Calculated properties

crystal	symmetry	case	method	remark	result	measured
tetragonal YZn2Ge	P4/mmm	under biaxial strain of +2.4% in the (001) plane	PET-OMAD-S (machine-learned potential)	-	softest optical mode frequency at q = 0 (negative if unstable) 34.93 cm-1	-
tetragonal ordered Al2CS0.5Se0.5	I-4	+1.8% shear deformation between [100] and [001]	PET-OMat-S (machine-learned potential)	-	ΔE vs. the undeformed cell 1.484 meV/atom; τ 1.645 GPa	-
rhombohedral KIrS2	R3m	uniaxial [0001] strain of +3%	LDA	-	softest optical mode frequency at q = 0 (negative if unstable) 110.1 cm-1	-
Ga3AlP2As2	Cm	-	r2SCAN	-	frequency of the highest optical mode at Γ in the computed cell 432.4 cm-1	-
trigonal Pb2CdS2Se	P3m1	-	rev-vdW-DF2	-	E_f -0.63 eV/atom	-
trigonal Ce2O2Te	P-3m1	-	PBEsol	-	computed energy band gap 0.00 eV	Ce2O2Te (I4/mmm): band gap 2.1 eV (powder, diffuse reflectance)
orthorhombic B3As2Sb	Imm2	-	DD-r²SCANH	-	computed energy band gap 1.47 eV	-
M'-YTaO4	-	-	HSE06	-	shortest Ta–X distance (X in the first shell) 1.864 Å; longest center-to-vertex distance in the Ta coordination polyhedron 2.190 Å	-
monoclinic ordered In0.75Ga0.25As0.75Sb0.25	Pm	-	HISS+SOC	-	computed lowest direct bandgap 0.225 eV	-
triclinic ordered In0.5Al0.25Ga0.25Se	P1	-	sX-LDA	-	computed lowest direct bandgap 1.114 eV	-
hexagonal ordered SrAgP0.5As0.5	P-6m2	-	r²SCAN+D4	-	mean atomic volume 23.8 A^3/atom	-
orthorhombic BaS3	Aea2	-	PBEsol+D3(BJ)	-	E_f -1.40 eV/atom	-
hexagonal CsSrCO3F	P-6m2	-	r²SCAN+D4	-	static dielectric constant 6.5	-
monoclinic In2Ge2O7	-	+1.2% shear deformation between [100] and [010]	HSE06	-	computed lowest direct bandgap 3.887 eV; ΔE vs. the undeformed cell 0.298 meV/atom; τ 0.616 GPa	unstrained In2Ge2O7 (C2/m): band gap 4.43 eV
Cu2ZnGeSe4	I-4	-	PET-OMat-S (machine-learned potential)	-	E_f -0.36 eV/atom	-
A15 Nb3Ga	Pm-3n	-	HSE06	-	mean atomic volume 17.0 A^3/atom	volume 17.21 Å³/atom (diffraction)
Nb2TiC3	Immm	-	r²SCAN+SOC	-	computed energy band gap 0.00 eV	-
tetragonal Sn3Ge2C	I-4m2	-	SevenNet-0 (machine-learned potential)	doubtful: it relaxed to a cell whose proportions differ from the given one's by over 8%	bulk modulus K 60 GPa	-
cubic Zr3Te	Pm-3n	-	PBEsol	-	E_f -0.44 eV/atom	-
monoclinic ordered Sn0.25Si0.25Ge0.5SSe	C2/m	-	rVV10	-	mean atomic volume 22.6 A^3/atom	-
orthorhombic CaNiGa2	Cmcm	-	r2SCAN	-	electrical resistivity at 300 K 17.6 uOhm cm	-
La6InAgZn4	I4/mmm	-	r²SCAN+SOC	-	density of electronic states g(E) within roughly 0.4 eV on either side of the Fermi level 0.909 states/eV per atom	-
trigonal BeCdHgSe3	P3m1	-	PET-OMat-S (machine-learned potential)	-	softest optical mode frequency at q = 0 (negative if unstable) 26.62 cm-1	-
tetragonal Fr2KAsH2F4	I4/mmm	-	PET-MAD-S 1.6 (machine-learned potential)	-	G_VRH 20.22 GPa; VRH-averaged elastic modulus E 48.92 GPa; single-crystal elastic constant C11 58.10 GPa; single-crystal elastic constant C12 34.43 GPa; single-crystal elastic constant C13 2.39 GPa; single-crystal elastic constant C33 61.94 GPa	-
AuCuZn2	Pmmn	-	AM05	-	mean atomic volume 13.6 A^3/atom	AuCuZn2 (Fm-3m): volume 14.26 Å³/atom (diffraction)
tetragonal WMo2Ta	P4/mmm	lattice fixed to that of WMo2Cr	PBEsol+SOC	-	density of electronic states g(E) within roughly 0.2 eV on either side of the Fermi level 0.446 states/eV per atom; mean magnitude of the group velocity on the Fermi surface 7.527 10⁵ m/s	-
rhombohedral Ta2W4Mo	R-3m	-	PET-MAD-S 1.6 (machine-learned potential)	-	G_VRH 99.99 GPa; VRH-averaged elastic modulus E 257.4 GPa; single-crystal elastic constant C11 334.9 GPa; single-crystal elastic constant C12 135.0 GPa; single-crystal elastic constant C13 135.6 GPa; single-crystal elastic constant C33 331.4 GPa	-
orthorhombic KCaClBr2	Cmcm	-	PBEsol	-	bulk modulus K 22 GPa	-
orthorhombic TaRuO4	Cmmm	-	PBEsol+DMFT	-	maximum PM-phase persistent d-shell moment 0.877 μ_B; maximum short-time (τ = 0) d-shell moment 1.377 μ_B	-
rhombohedral ordered PbZnSe1.5Te0.5	R3m	-	r²SCAN+rVV10	-	computed lowest direct bandgap 1.290 eV	-
cubic HfCu4Zn	F-43m	-	PBEsol	-	mean atomic volume 13.2 A^3/atom	-
rhombohedral ordered SnS0.2Se0.4Te0.4	R3m	-	HSE06	doubtful: this method may have relaxed the cell to another structure than the given one	computed lowest direct bandgap 0.353 eV	-